B3LYP run on rutile-type MgH₂ finished: computed Eg^dir = 6.475 eV
PBEsol run on ScAuGe (P6₃mc) finished: polarization-averaged intraband plasma energy = 1.512 eV, basal-plane Drude plasma energy ħω_p = 1.667 eV, Drude plasma frequency for light polarized along c = 1.143 eV, orientation-averaged ρλ product = 71.50 10⁻¹⁶ Ω m², ρλ figure of merit for basal-plane transport = 71.43 10⁻¹⁶ Ω m², out-of-plane (c-axis) ρλ product = 71.65 10⁻¹⁶ Ω m²
PET-MAD-S 1.6 (machine-learned potential) run on TaGa₃ (I4/mmm), biaxial ε∥ = +1.2%, (001) plane finished: volume per atom = 15.7 Å3/atom [experiment: unstrained TaGa3 (I4/mmm): volume = 16.05 Å³/atom (diffraction)]
PBEsol run on fluorite-type PtIn₂ finished: density of states within about 0.2 eV of the Fermi energy = 0.376 states/eV per atom, mean carrier speed at the Fermi energy = 11.41 10⁵ m/s, Hill shear modulus = 30.96 GPa, Young's modulus E in the Hill approximation = 84.75 GPa, C11 = 145.4 GPa, C12 = 88.75 GPa